Calculated properties

1. V6IrAl in Pm-3, neutral Ir vacancy, 32-atom cell: DFT-LDA density of electronic states g(E) within roughly 0.4 eV on either side of the Fermi level 1.143 states/eV per atom
2. monoclinic Y5ScN6 in C2/m: PET-OMat-S+D3(BJ) (machine-learned potential) E_f -1.94 eV per atom
3. MnCr2O8 in P-3: r2SCAN+rVV10 mean atomic volume 12.9 Å3/atom
4. (100) tetragonal MgAgCu2 surface in I4/mmm, 7.7 Å film: DFT-LDA (remark: doubtful: the k-mesh, or the interpolation on it, may be too coarse) work function Φ 3.93 eV
5. rhombohedral bismuth iron oxide in R3c, substitutional Be on the Fe site (Be_Fe), 1 in 8: hybrid DFT (HSE06) computed largest energy gap near the Fermi level 2.910 eV, computed gap between the highest occupied and lowest unoccupied levels 0.000 eV, net spin magnetisation per cell 4 μB, largest atomic spin magnetic moment 4.118 μB
6. (10-11) trigonal Pd7Ag2 surface in P-31m, 10.6 Å film: hybrid DFT (HSE06) (remark: doubtful: it includes the strain energy of another functional's geometry) surface formation energy 1.40 J m⁻²
7. LiMnPO5 in P-1, Ge substituting for P, 1 in 4: LDA+U net spin magnetisation per cell 1.001 μB, largest atomic spin magnetic moment 2.817 μB
8. triclinic Ti2NbMoSe8 in P1, substitutional Sb on the Se site (Sb_Se) (site 1 of 4), 1 in 32: rVV10 ΔE_sub 1.73 eV
9. (0001) rhombohedral TaNi3 surface in R-3m, 19.2 Å film: hybrid DFT (HSE06) computed energy band gap 0.00 eV
10. (100) tetragonal RbKSc2As2O surface in I4mm, 10.8 Å film: r2SCAN+D3(BJ)-ATM work function Φ 2.54 eV
11. hexagonal ScRh3B4 in P63/m, substitutional Y on the Sc site (Y_Sc), 1 in 4: DFT (r2SCAN) ΔE_sub 0.81 eV
12. (010) monoclinic AgIn2Te3I surface in Cm, 11.1 Å film: hybrid DFT (HSE06) ionization energy 5.40 eV
13. cubic EuTl3 in Pm-3m: DFT (PBEsol) a 4.759 Å, density ρ 11.79 g/cm3, avg. NN distance r_NN 3.365 Å, min. internuclear distance 3.365 Å; vs lab value: a = 4.718 Å (diffraction)
14. trigonal FeCo8Ni3 in P-31m, neutral Fe on the Ni site (Fe_Ni) (site 1 of 2), 36-atom cell: DFT (r2SCAN) average outward movement of the atoms coordinating the defect site 0.006 Å, maximum host-atom displacement 0.014 Å
15. Mg3Zr4, (101)-oriented slab, about 9 Å thick ({771} on the underlying cubic axes), with In for the outermost Mg: DFT (r2SCAN) work function Φ 3.48 eV
16. cubic Mg7Au in Fm-3m, substitutional Cd on the Mg site (Cd_Mg) (next to 12 Mg), 1 in 56: DFT (r2SCAN) ΔE_sub -0.57 eV